revPBE+D3 predicts that CeNi₂Al₃ (space group P6/mmm, #191) has a spin contribution to the Ce magnetic moment of 0.00 Bohr magnetons.
r2SCANh gives C15 Laves phase CeIr₂ a spin contribution to the Ce magnetic moment of 0.98 Bohr magnetons.
RPBE gives Ce6Si4S17 (space group P-1) a spin contribution to the Ce magnetic moment of 1.01 Bohr magnetons.
PBE+D3 gives Tl2CeP2S7 (space group P21/c) (remark: D3 may have made this false) a spin contribution to the Ce magnetic moment of 0.95 Bohr magnetons.
HSE06 gives tetragonal cerium dicarbide (space group I4/mmm, #139) a spin contribution to the Ce magnetic moment of 0.94 Bohr magnetons. As measured, CeC2 (I4/mmm) has an ordered moment of 1.74 μB (for Ce, 5 K, neutron powder diffraction).
rVV10 gives CeRhIn5 (space group P4/mmm) a spin contribution to the Ce magnetic moment of 0.80 Bohr magnetons. As measured, it has an ordered moment of 0.75 μB (for Ce).
revPBE predicts that Ce₁₅B₈N₂₅ (space group R3̄c, #167) has a spin contribution to the Ce magnetic moment of 0.42 Bohr magnetons.
B3LYP predicts that CeSn₃ (space group Pm3̄m, #221) has a spin contribution to the Ce magnetic moment of 1.02 Bohr magnetons.